In4S3Se3 (C2) / DFT-HSE06 / volume: 24 Å³/atom
La2SnO5 (Pbam) / DFT-HSE06 / lattice constant a: 6.599 Å / lattice constant b: 9.691 Å / lattice constant c: 3.379 Å / density: 7.325 g/cm³ / mean distance to the nearest neighbour: 2.202 Å / shortest distance between two atoms: 2.066 Å
Mg2Mn2TeSe3 (Fmm2) / CAM-B3LYP (remark: not the ground state) / theoretical band gap: 5.0 eV
Ga3AlAs2Sb2 (Pm), Zn_{Ga} center (site 3 of 3), 1 out of 12 / DFT-r2SCAN / theoretical gap between filled and empty levels: 0.000 eV
Ta4Ru5Co (C2/m) / DFT-r2SCAN / formation energy: -0.3 eV/atom
VTaO4 (P2/c) / DFT-r2SCAN / lattice constant a: 4.634 Å / lattice constant b: 5.586 Å / lattice constant c: 5.051 Å
LuCd, (110) film, ca. 13 Å thick, outermost cadmium exchanged for palladium / DFT-r2SCAN / density of states within about 0.2 eV of the Fermi level: 0.635 states/eV per atom
ZrV2Ge2 (P4/mbm) / MS-PBEl (remark: doubtful: it includes the strain energy of another functional's geometry) / formation energy: -0.4 eV/atom
KLiMnCl6 (P312) / PBEsol+U / largest spin moment on one atom: 3.349 μB
K2CaSnO4 (P2/m), neutral V_{K} center (site 1 of 2), 32 atoms per supercell / DFT-HSE06 / theoretical widest gap near the Fermi level: 3.365 eV / theoretical gap between filled and empty levels: 0.000 eV / net spin moment of the cell: 1 μB / largest spin moment on one atom: 0.119 μB
Sr4MoAlO8 (Cmmm), neutral Sr vacancy (site 1 of 2), 28-atom cell / BEEF-vdW / density of states within about 0.4 eV of the Fermi level: 0.001 states/eV per atom / net spin moment of the cell: 0.000 μB
Sn6SSe5 (C2/m), (010) face, 18.9 Å thick / DFT-HSE06 (remark: doubtful: it includes the strain energy of another functional's geometry) / surface energy: 0.3 J/m2
CuCNS (Cmc21) / DFT-PBEsol / volume: 17 Å³/atom [measured: CuCNS (Pbca): volume = 16.53 Å³/atom (diffraction)]
Ba2Nb2O7 (P21), Na_{Ba} center (12-fold site), 1 out of 8 / DFT-r2SCAN / net spin moment of the cell: 1 μB / largest spin moment on one atom: 0.113 μB
Ir4Ni (R-3m), (10-11) surface, 9.3 Å film / DFT-HSE06 / work function: 5.2 eV
ScRh6P4 (P-6), Pt_{Rh} center (11-fold site), 1 out of 18 / r2SCAN+SOC / density of states within about 0.4 eV of the Fermi level: 0.422 states/eV per atom
TiMoCN (P-3m1), neutral Ti_{Mo} center, 32-atom cell, μi = μi(pure element) / DFT-r2SCAN / formation energy: -1.3 eV
NbAuAl (I4mm) / DFT-r2SCAN / volume: 17 Å³/atom
Ir8Co (I4/mmm), (110) face, 11.4 Å thick / DFT-HSE06 (remark: doubtful: it includes the strain energy of another functional's geometry) / surface energy: 3.3 J/m2
Hf2TiCrC4 (C2/m) / DFT-HSE06 (remark: doubtful: it includes the strain energy of another functional's geometry) / formation energy: -0.6 eV/atom
Au4CuGa (Cmmm) / vdW-DF-C09 (remark: doubtful: it includes the strain energy of another functional's geometry) / formation energy: -0.1 eV/atom
K3H2F (Immm), O_{F} center, 1 out of 5 / r2SCAN+rVV10 / theoretical widest gap near the Fermi level: 3.456 eV / theoretical gap between filled and empty levels: 0.682 eV
Fe4Co2Pt5Ni5 (Amm2), neutral Ni-on-Co antisite (next to 4 Fe and 8 Ni), 32-atom cell / r2SCAN+rVV10 / density of states within about 0.4 eV of the Fermi level: 0.592 states/eV per atom / spin polarisation near the Fermi level: -47.15 % / net spin moment of the cell: 43.08 μB / largest spin moment on one atom: 3.369 μB
VW3Cr4 (P4/mmm), (110) face, 4.2 Å thick / DFT-HSE06 / density of states within about 0.2 eV of the Fermi level: 0.975 states/eV per atom
coesite (SiO2) / WC / theoretical widest gap near the Fermi level: 5.731 eV / theoretical gap between filled and empty levels: 5.731 eV [measured: SiO2 (phase not stated): band gap = 9.0 eV (300 K)]
Y2Ir3GaSi4 (P-4m2) / DFT (LDA) / density of states within about 0.4 eV of the Fermi level: 0.485 states/eV per atom
La2Ni2O5 (C2/c) / optB88-vdW (remark: doubtful: the moment doesn't fit the electron count, so bands are partly filled on this k-mesh) / largest spin moment on one atom: 1.194 μB
Sn7Ge7Si2 (P3m1), neutral V_{Ge} center (site 7 of 7), 48-atom cell, μi = μi(pure element) / DFT-r2SCAN (remark: doubtful) / formation energy: 1.7 eV
BaMgS2 (Pnma), (100) face, 7.1 Å thick / DFT-PBEsol / electron affinity: 3.6 eV
CaHfN2 (R-3m), (11-20) face, 11.4 Å thick / DFT-PBEsol / ionization potential: 3.1 eV
Sc2MnAgC (P4/mmm), neutral V_{Mn} center, 30-atom cell, μi = μi(pure element) / SevenNet-l3i5 (machine-learned potential) (remark: not the ground state) / formation energy: 1.5 eV
CaCu2Al3 (P6/mmm) / vdW-DF3-opt1 (remark: doubtful) / density of states within about 0.4 eV of the Fermi level: 0.308 states/eV per atom